Simulation summary

| formula | theory | E_form [eV/atom] | measured |
|---|---|---|---|
| 3R-GaSe | LDA | -0.6 | GaSe (P-6m2): formation enthalpy -159 kJ/mol (298 K) |